First-principles data

Q: What does r²SCAN, against HSE06's band edges give for the C_i defect in minium (Pb3O4)?
A: The deepest defect level measured from the nearest band edge is 0.89 eV.

Q: What does DFT (r2SCAN) give for the (102) surface of Mg3Si4O10(O2) in Cc (remark: perhaps lowered by a distortion)?
A: The γ_surf is 1.40 J/m².

Q: What does DFT (r2SCAN) give for the (110) surface of Hf3O3N2 in Cmcm?
A: The γ_surf is 1.21 J/m².

Q: What does evGW0 give for Cd2Ge2As3P in C2?
A: The calculated E_gap is 0.73 eV.

Task: estimate the r²SCAN+U+rVV10 result for Mg6MnO8 in Fm-3m.
Answer: volume 9.7 Å^3/atom

Task: estimate the DFT (r2SCAN) result for BaAl2O4 in P21/c.
Answer: volume 14.8 Å^3/atom
Experiment gives BaAl2O4 (P6322) a volume of 14.88 Å³/atom (diffraction).

Q: What does DFT (r2SCAN) give for Ti2CuN in P63/mmc?
A: The ρ is 5.81 g/cm^3, the E_hull (compound itself excluded from the hull) is 112 meV atom⁻¹, the cohesive energy is 5.50 eV per atom and the DOS at the Fermi level is 0.42 per eV per atom.

Task: estimate the r²SCAN+rVV10 result for Q-phase NaNbO3.
Answer: net magnetization 0.00 Bohr magnetons per atom